DFT results

When NbC (NaCl type, Fm-3m) is measured, the density is 7.85 g/cm³ (X-ray density). At the DFT (r2SCAN) level, cubic NbC (F-43m, cubic) shows a density of 6.175 g/cm^3, an average nearest-neighbor distance ⟨dNN⟩ of 2.093 Å, an a-axis length of 4.832 Å and a smallest separation between any niobium atom and another atom of 2.093 Å.

As measured, unstrained Pu2Co (Fe2P type, P-62m) has a density of 14 g/cm³ (X-ray). As measured, unstrained Pu2Co (P-62m) has a = 7.902, c = 3.549 Å (X-ray diffraction). According to DFT (PBEsol), hexagonal Pu2Co (P-62m, hexagonal) (+1.2% (0001) biaxial strain) has an a-axis length of 7.014 Å, a lattice parameter c of 4.083 Å, a density of 15.66 g/cm^3, an average nearest-neighbor distance ⟨dNN⟩ of 2.708 Å, a minimum first-shell coordination distance d_min of Pu of 2.608 Å and a longest center-to-vertex distance in the Pu coordination polyhedron of 3.684 Å.

According to DFT (LDA), tetragonal MoW7 (P4/mmm, tetragonal) has a cell volume per atom of 15.5 A^3/atom.

According to DFT (r2SCAN), monoclinic FeCoPd4 (P2_1/m, monoclinic) has a DOS near EF (about ±0.4 eV) of 0.721 states/eV per atom, a spin polarization P close to the Fermi level of -55.39 % and a maximum local spin moment of 3.480 μ_B.

According to DFT (PBEsol), rhombohedral HgAsP (R3m, rhombohedral) has a C44 of 3.47 GPa and a Poisson's ratio (Voigt–Reuss–Hill average) of 0.291.

According to hybrid DFT (HSE06), Sr4Hf4O11 (Amm2) has a theoretical minimum direct energy gap of 1.765 eV and a median energy of optical transitions of 8.373 eV.

According to HISS, Sc3Rh2Pt (P4/mmm) (-1% biaxial strain in the (001) plane) (remark: doubtful: the k-mesh, or the interpolation on it, may be too coarse) has a DOS near EF (about ±0.2 eV) of 0.276 states/eV per atom, a strain-induced change in total energy of 3.563 meV atom⁻¹ and a ⟨σ∥⟩ (tension positive) of -3.382 GPa.

According to DFT (PBEsol), monoclinic CaZnAs (C2/m, monoclinic) (remark: doubtful) has a static dielectric constant of 20.5.